How well do first-principles methods describe C4H5NO2S2 (P212121)?

Volume: calculated: r2SCAN+rVV10 10.63 Å³/atom | expt.: 11.33 Å³/atom (296 K, diffraction)